First-principles data

HSE gives HgP4 [P21/c] a calculated lowest direct band-gap energy E_dir of 1.296 eV.
HSE predicts that alpha-quartz SiO2 has a calculated lowest direct band-gap energy E_dir of 7.904 eV. Experimentally, SiO2 (P42/mnm) has an optical gap of 8.75 eV (single crystal, 290 K, optical absorption threshold).